Simulation summary

| formula | symmetry | system | functional | remark | result | experiment |
|---|---|---|---|---|---|---|
| In2LaCs3S6 | Cm | - | DD-r²SCANH | - | computed energy band gap 3.63 eV | - |
| YLiTe2 | I4_1/amd | - | DFT-PBEsol | - | heat of formation -1.28 eV/atom | - |
| Ru4Ca2Sr2SiGe3 | I4mm | - | DFT-HSE06 | - | volume per atom 21.9 Å^3/atom | - |
| Cs3Au2Br | Immm | at 4 GPa | r²SCANh | - | computed energy band gap 2.24 eV | - |
| MoW | Cmmm | - | DFT-PBEsol | - | volume per atom 15.5 Å^3/atom | - |
| Zr2S3Se | Pm | - | DFT-HSE06 | - | electron effective mass 0.61 m_e | - |
| AlScYN3 | P3m1 | ε_[1-100] = +1.6%, uniaxial | DFT-r2SCAN | - | volume per atom 11.5 Å^3/atom | - |
| γ-Mg2GeO4 | - | pressure: 6 GPa | DFT-PBEsol | without LO-TO splitting | ω_max(Γ) 775 1/cm | Mg2GeO4 (Fd-3m) at ambient pressure: highest zone-centre phonon 777 cm⁻¹ (powder, Raman) |
| Al3Ga4PAs6 | R3m | ε_[0001] = -1.5%, uniaxial | SevenNet-0 (machine-learned potential) | without LO-TO splitting | ω_max(Γ) 357 1/cm | - |
| KInS | P21/m | +3% biaxial strain in the (001) plane, other dimensions held | HISS+SOC | - | computed energy band gap 1.61 eV | - |
| NiRuMo2 | Cmmm | - | DFT (LDA) | - | computed energy band gap 0.00 eV | - |
| PtSnHfS6 | P3m1 | - | DFT (LDA) | - | computed direct gap Eg,dir 1.306 eV | - |
| RhTa5 | C2/m | - | DFT-HSE06 | - | frequency of the lowest Γ-point optical mode (negative values denote imaginary frequencies) 114.4 1/cm | - |
| ZnSe | P3m1 | +1% (0001) biaxial strain | TASK | - | computed energy band gap 2.82 eV | unstrained ZnSe (F-43m): band gap 2.58 eV (298 K) |
| PbTlYI6 | P312 | - | r²SCAN+SOC | doubtful | electron effective mass 1.00 m_e | - |
| CoW2 | I4/mcm | - | DFT-r2SCAN | - | D(E) averaged from about 0.2 eV below to about 0.2 eV above EF 0.804 states/eV per atom | - |